Calculated properties

1. Tb2O(SeO3)2 in P42/ncm: r2SCAN average Bader volume per Tb atom 13.4 Å3, average Bader volume per Se atom 14.7 Å3, average Bader volume per O atom 12.9 Å3
2. Ba3Pt2ZrO9 in P63/mmc, hexagonal: r2SCAN average Bader charge of Ba 1.62 e, average Bader charge of Pt 1.56 e, average Bader charge of Zr 2.61 e, average Bader charge of O -1.18 e
3. Y2RhIr3 in R-3m, rhombohedral: r2SCAN shortest Rh–Ir bond length 2.66 Å, shortest Y–Ir bond length 3.12 Å
4. SrNb2V2O11 in Cm, monoclinic: r2SCAN r2SCAN band gap without spin-orbit coupling 2.73 eV; vs experimental value: band gap 2.01 eV (powder, UV-vis diffuse reflectance)
5. AgS2 in P2/c, monoclinic: r2SCAN imaginary part of the interband dielectric function at 3 eV 3.4, imaginary part of the interband dielectric function at 5 eV 4.3
6. phi-AgIn2 in I4/mcm: r2SCAN (remark: metallic, and in good metals electrons carry most of the heat) Wiedemann–Franz estimate of κe at T = 300 K 56 W/mK, ratio of bulk to shear moduli (K/G) 3.97, vl 3.12 km s⁻¹, transverse elastic wave velocity vt 1.36 km s⁻¹, average acoustic velocity 1.53 km s⁻¹, ΘD 162 K, κL,min 0.41 W/mK
7. LaRhP in I41md, tetragonal: r2SCAN elastic stiffness constant C11 169 GPa, elastic stiffness constant C12 91.1 GPa, elastic stiffness constant C13 101 GPa, elastic stiffness constant C33 201 GPa, elastic stiffness constant C44 36.7 GPa, elastic stiffness constant C66 43.9 GPa
8. La6As2PS3 in C2/m: r²SCAN+rVV10 ΔHf -2.18 eV/atom
9. C28H26N4NiS4 in P-1, triclinic: r²SCAN+SOC spin splitting of the valence band 0.00 meV, spin-splitting parameter α of the valence band 0.00 eV Å, conduction band spin-splitting energy 0.00 meV, linear spin-splitting coefficient of the conduction band 0.00 eV Å
10. Ta4NiB in P4/mcc, tetragonal: r2SCAN calculated band gap 0.00 eV
11. Ba4N2HCl in R-3m, rhombohedral: r²SCAN+rVV10 modulus of rigidity (G) 21.1 GPa, modulus of elasticity in tension 53.9 GPa, negative ratio of transverse to axial strain 0.28, mass per unit volume 5.02 g/cm³, bulk modulus 40.8 GPa, elastic anisotropy (universal index) 0.62
12. orthorhombic Ba2SiO4: r²SCAN shifted to the HSE06 gap refractive index in the long-wavelength limit 1.79, clamped-ion dielectric permittivity ε(∞) 3.22, refractive index at 589 nm 1.82, long-wavelength birefringence 0.024, refractive-index anisotropy at 589 nm 0.025, Abbe number Vd 53; vs experimental value: refractive index 1.81 (at 589 nm, least principal value, immersion)
13. Ba3In2Al2 in C2/m, monoclinic: r2SCAN Vzz(In) -14.3 ×10²¹ V/m², In-site field-gradient asymmetry parameter 0.84, absolute value of eQV_zz/h at the indium nucleus 267 MHz, highest pure quadrupole resonance frequency of indium 41.8 MHz, Vzz(Al) 1.53 ×10²¹ V/m², Al-site field-gradient asymmetry parameter 0.59
14. Ti3Rh2IrGa3 in P-62m: r2SCAN Vzz(Ti) -3.40 ×10²¹ V/m², Ti-site field-gradient asymmetry parameter 0.45, absolute value of eQV_zz/h at the titanium nucleus 20.3 MHz, highest pure quadrupole resonance frequency of titanium 4.26 MHz, Vzz(Rh) 2.88 ×10²¹ V/m², Rh-site field-gradient asymmetry parameter 0.02
15. Mo3Mn3N in Fd-3m: r²SCAN+SOC spin magnetization 0.32 T
16. BiScSe in P4/nmm, tetragonal: r²SCAN+rVV10 CIELAB lightness 72, a* (CIELAB colour) 3, b* value 11, CIE 1976 a,b chroma 11